| compound | space group | case | functional | net magnetization [μ_B/atom] | experiment |
|---|---|---|---|---|---|
| CoFe2Ge | F-43m, #216 | under uniaxial strain of -1% in the [001] direction | rMS-RPBEl | 1.3 | unstrained CoFe2Ge (F-43m): saturation moment per atom 1.25 μB (polycrystal, 5 K, SQUID magnetometry at 5 T) |